Computed values

Formula  Symmetry  Theory  MLIP atomic volume at 300 K with phonon contributions [Å^3/atom]  experiment
Sc4As3Se  Cmmm, orthorhombic  a learned potential, at 300 K with vibrations, on a structure that the potential relaxed and DFT didn't  20.31  -
hexagonal NbSi2  -  a learned potential, at 300 K with vibrations, on a structure that the potential relaxed and DFT didn't  14.57  volume 14.60 Å³/atom (diffraction)
yttrium tantalum boride (YTaB4)  P6/mmm, hexagonal  a learned potential, at 300 K with vibrations, on a structure that the potential relaxed and DFT didn't  10.33  -
YZr26P27  Fm-3m  a learned potential, at 300 K with vibrations, on a structure that the potential relaxed and DFT didn't  18.38  -